Calculated properties

U2IrCu3 (P63/mmc); the learned potential PET-OMATPES, at its own relaxed structure and not DFT's; volume after relaxation with a machine learning potential 16.27 Å3/atom; ML-potential energy of formation for structures optimised with the same potential -0.203 eV atom⁻¹; ML-potential decomposition energy (negative if stable, all structures relaxed with the same potential) 47 meV per atom
K2SnN2 (Ibam); the learned potential PET-MAD, at its own relaxed structure and not DFT's; volume after relaxation with a machine learning potential 20.26 Å3/atom; ML-potential energy of formation for structures optimised with the same potential -0.021 eV atom⁻¹; ML-potential decomposition energy (negative if stable, all structures relaxed with the same potential) 274 meV per atom
Zr2VSi (P4/mbm); the learned potential PET-OMATPES, at its own relaxed structure and not DFT's; volume after relaxation with a machine learning potential 18.09 Å3/atom; ML-potential energy of formation for structures optimised with the same potential -0.427 eV atom⁻¹; ML-potential decomposition energy (negative if stable, all structures relaxed with the same potential) 197 meV per atom
RuSO3 (P-1); the learned potential PET-MAD, at its own relaxed structure and not DFT's; volume after relaxation with a machine learning potential 13.28 Å3/atom; ML-potential energy of formation for structures optimised with the same potential -0.908 eV atom⁻¹; ML-potential decomposition energy (negative if stable, all structures relaxed with the same potential) 218 meV per atom
Ir2B (Pmmn); the learned potential PET-MAD, at its own relaxed structure and not DFT's; volume after relaxation with a machine learning potential 12.40 Å3/atom; ML-potential energy of formation for structures optimised with the same potential -0.234 eV atom⁻¹; ML-potential decomposition energy (negative if stable, all structures relaxed with the same potential) -19 meV per atom
Hf6Ge (P2_1/m); the learned potential PET-MAD, at its own relaxed structure and not DFT's; volume after relaxation with a machine learning potential 21.24 Å3/atom; ML-potential energy of formation for structures optimised with the same potential -0.234 eV atom⁻¹; ML-potential decomposition energy (negative if stable, all structures relaxed with the same potential) 72 meV per atom
Ba2ScCrN4 (C2/m); the learned potential PET-OMATPES, at its own relaxed structure and not DFT's; volume after relaxation with a machine learning potential 17.92 Å3/atom; ML-potential energy of formation for structures optimised with the same potential -1.197 eV atom⁻¹; ML-potential decomposition energy (negative if stable, all structures relaxed with the same potential) 169 meV per atom
Ca2La2O5 (C2/c); the learned potential PET-MAD, at its own relaxed structure and not DFT's; volume after relaxation with a machine learning potential 16.14 Å3/atom; ML-potential energy of formation for structures optimised with the same potential -3.327 eV atom⁻¹; ML-potential decomposition energy (negative if stable, all structures relaxed with the same potential) 152 meV per atom
YB (Cmcm); the learned potential PET-MAD, at its own relaxed structure and not DFT's; volume after relaxation with a machine learning potential 18.27 Å3/atom; ML-potential energy of formation for structures optimised with the same potential -0.463 eV atom⁻¹; ML-potential decomposition energy (negative if stable, all structures relaxed with the same potential) 45 meV per atom
BaMg2 (P6/mmm); the learned potential PET-MAD, at its own relaxed structure and not DFT's; volume after relaxation with a machine learning potential 36.57 Å3/atom; ML-potential energy of formation for structures optimised with the same potential -0.015 eV atom⁻¹; ML-potential decomposition energy (negative if stable, all structures relaxed with the same potential) 117 meV per atom [experiment: BaMg2 (P63/mmc): volume = 34.16 Å³/atom (diffraction); BaMg2 (β): formation enthalpy = -0.0218 eV/atom]
Ba2C3 (Immm); the learned potential PET-MAD, at its own relaxed structure and not DFT's; volume after relaxation with a machine learning potential 23.12 Å3/atom; ML-potential energy of formation for structures optimised with the same potential -0.170 eV atom⁻¹; ML-potential decomposition energy (negative if stable, all structures relaxed with the same potential) -59 meV per atom
ZrCu2 (P4/nmm); the learned potential PET-MAD, at its own relaxed structure and not DFT's; volume after relaxation with a machine learning potential 15.53 Å3/atom; ML-potential energy of formation for structures optimised with the same potential -0.107 eV atom⁻¹; ML-potential decomposition energy (negative if stable, all structures relaxed with the same potential) 77 meV per atom
Ba5As3O12F (P6_3/m); the learned potential PET-MAD, at its own relaxed structure and not DFT's; volume after relaxation with a machine learning potential 17.69 Å3/atom; ML-potential energy of formation for structures optimised with the same potential -2.661 eV atom⁻¹; ML-potential decomposition energy (negative if stable, all structures relaxed with the same potential) -2 meV per atom
Sr3CaZrO6 (R-3c); the learned potential PET-MAD, at its own relaxed structure and not DFT's; volume after relaxation with a machine learning potential 15.30 Å3/atom; ML-potential energy of formation for structures optimised with the same potential -3.272 eV atom⁻¹; ML-potential decomposition energy (negative if stable, all structures relaxed with the same potential) 45 meV per atom
In2Sn3Si2 (P1); the learned potential PET-MAD, at its own relaxed structure and not DFT's; volume after relaxation with a machine learning potential 28.88 Å3/atom; ML-potential energy of formation for structures optimised with the same potential 0.059 eV atom⁻¹; ML-potential decomposition energy (negative if stable, all structures relaxed with the same potential) 59 meV per atom
Sr3WN4 (Cmcm); the learned potential PET-MAD, at its own relaxed structure and not DFT's; volume after relaxation with a machine learning potential 17.15 Å3/atom; ML-potential energy of formation for structures optimised with the same potential -1.095 eV atom⁻¹; ML-potential decomposition energy (negative if stable, all structures relaxed with the same potential) 95 meV per atom